Simulation summary

IrCu4Al7 (Pmmm) | MACE-MPA-0 (machine-learned potential) | V/N: 16 Å³/atom
orthorhombic CrSb2 (Pnnm, #58) | DFT (PBEsol) (remark: not the ground state) | crystal density: 7.665 g/cm3 | mean NN distance: 2.655 Å | unit-cell edge length a: 6.039 Å | unit-cell edge length b: 6.768 Å | c-axis lattice parameter: 3.133 Å | average of the 6 shortest interatomic distances from the Cr site: 2.657 Å; vs expt.: density 7.24 g/cm³ (loellingite), a = 6.034, b = 6.866, c = 3.266 Å (polycrystal, X-ray diffraction, on the paper's own axes)
rhombohedral Si3Sn (R3m, #160) | PET-MAD-S 1.6 (machine-learned potential) | V/N: 24 Å³/atom
orthorhombic FeMnNi9Pt (Amm2, #38) | PET-OMat-S (machine-learned potential) (remark: without LO-TO splitting) | highest optical phonon frequency at Γ: 274 cm-1
MgCu3O4 (P-43m) | DFT (PBE) | density of electronic states g(E) within roughly 0.2 eV on either side of the Fermi level: 0.800 states/eV per atom | max. atomic spin moment m_s: 0.552 μ_B
RbGaCuP2 (P-4m2) | PW91 | calculated electronic band gap: 0.0 eV
Sn9C (Cm) | DFT (PBEsol) | mean distance between the Sn site and its first-shell neighbors: 2.746 Å
HfAl (P-6m2) | LAK | density of electronic states g(E) within roughly 0.2 eV on either side of the Fermi level: 0.981 states/eV per atom | average v_F: 4.154 10⁵ m/s
Si7C9 (Pmm2), at 1 GPa | DFT (r2SCAN) | density of electronic states g(E) within roughly 0.4 eV on either side of the Fermi level: 0.050 states/eV per atom
RuRhCo2 (P3m1) | rSCAN | calculated electronic band gap: 0.0 eV
monoclinic CoNiPt2Si4 (Pm, #6) | DFT (PBEsol) | V/N: 13 Å³/atom
PtS3Se3Sn2, sheet | rVV10 (remark: doubtful) | ionisation energy: 5.8 eV
trigonal Mg2Nb2O9V2 (P-3c1, #165) | DFT (r2SCAN) | magnetization M: 0.0 Bohr magnetons per atom
orthorhombic Al7Nb3Pt2 (Fmmm, #69) | r2SCAN+rVV10 | density of electronic states g(E) within roughly 0.4 eV on either side of the Fermi level: 0.661 states/eV per atom
rhombohedral AsGeRu6 (R-3m, #166) | LAK | density of electronic states g(E) within roughly 0.2 eV on either side of the Fermi level: 1.125 states/eV per atom
tetragonal AlCoNi (I4mm, #107), +3% [110] uniaxial strain | DFT (PBE) | V/N: 12 Å³/atom
rhombohedral C6Si5Sn (R3, #146), ε_biax = +1.6% in the (0001) plane | revTPSS | hole effective mass m_h* harmonically averaged over directions: 0.592 mₑ
1T''-NbTe2 | PBE+D3(BJ) | density of states at the Fermi energy: 0.425 states/eV per atom | energy relative to the 1T phase: -45.33 meV/atom
orthorhombic AlNbO4 (Cmmm, #65), ε_biax = +1.6% in the (010) plane | DFT (PBE) | unit-cell edge length a: 6.535 Å | unit-cell edge length b: 6.517 Å | c-axis lattice parameter: 3.043 Å | crystal density: 4.712 g/cm3 | mean NN distance: 1.970 Å | smallest first-neighbour distance of oxygen: 1.954 Å
Pb2SnZr3O9 (P-3m1) | DFT (PBEsol) | calculated minimum vertical band gap: 2.160 eV
cubic CoNiW2 (Fm-3m, #225), 6 GPa | DFT (PBE) | V/N: 13 Å³/atom
cubic MoP (Fm-3m, #225) | revTPSS (remark: doubtful: it includes the strain energy of another functional's geometry) | ΔE relative to the WC-type structure: 709.5 meV/atom
ZrN (P63/mmc) | DFT (r2SCAN) | unit-cell edge length a: 3.187 Å | c-axis lattice parameter: 5.488 Å | crystal density: 7.240 g/cm3 | mean NN distance: 2.295 Å | smallest first-neighbour distance of zirconium: 2.295 Å | maximum first-shell bond length around zirconium: 2.295 Å; vs expt.: ZrN (Fm-3m): density 7.1 g/cm³
Li3Cr2FeO6 (C2/m) | DFT (r2SCAN) | max. atomic spin moment m_s: 4.080 μ_B